First-principles data

Compound & Space group & System & Theory & Remark & Top optical phonon [cm⁻¹] & experiment \\
\hline
tetragonal KCsO & P4/nmm & - & DFT (r2SCAN) & without LO-TO splitting & 347 & - \\
Bi4TeSe5 & Cm & - & DFT (LDA) & without LO-TO splitting & 173 & - \\
BaY & Cmmm & - & WC & without LO-TO splitting & 109 & - \\
cubic WRu$_2$Cu & Fm-3m & - & DFT-PBEsol & without LO-TO splitting & 227 & - \\
Bi2Te3-type In$_2$Te$_3$ & R-3m & uniaxial strain ε = +1.2% along [0001] & HSE06+D3(BJ) & without LO-TO splitting & 161 & - \\
TiNbP2 & P-3m1 & on the lattice of TiWP2 & DFT-PBEsol & without LO-TO splitting & 425 & - \\
β-CoGa & - & +2% strain along [001], no Poisson relaxation & DFT (r2SCAN) & without LO-TO splitting & 236 & - \\
spinel Ni$_2$GeO$_4$ & - & +2% (001) biaxial strain & PBEsol0 & without LO-TO splitting & 769 & - \\
NbMoGe2Si2 & Amm2 & - & DFT (r2SCAN) & without LO-TO splitting & 341 & - \\
Hg2Zn3S2Te3 & R3m & -1% biaxial strain in the (10-10) plane & Stillinger-Weber (force field) & without LO-TO splitting & 406 & - \\
tetragonal AgInBr$_4$ & I-4 & at 3 GPa & PBEsol+D3(BJ) & doubtful: it relaxed to a cell whose proportions differ from the given one's by over 8%; without LO-TO splitting & 237 & - \\
InCuSe2 & R-3m & on the lattice of YCuSe2 & optPBE-vdW & without LO-TO splitting & 269 & unstrained InCuSe2 (I-42d): highest zone-centre phonon 212 cm⁻¹ (unpolarised far-infrared reflectivity) \\
tetragonal ordered Sc$_{0.25}$Ga$_{0.25}$Al$_{0.5}$N & P-42m & +0.5% (001) biaxial strain & DFT-PBEsol & without LO-TO splitting & 696 & - \\
trigonal Sn$_3$Ge$_2$Si & P3m1 & - & DFT-PBEsol & without LO-TO splitting & 331 & - \\
orthorhombic BaSrMgAs$_2$ & Cmc2$_1$ & at 0.5 GPa & DFT (r2SCAN) & without LO-TO splitting & 273 & - \\
CClF3 & Cmc21 & at 8 GPa & r2SCAN+D3(BJ) & without LO-TO splitting & 1175 & - \\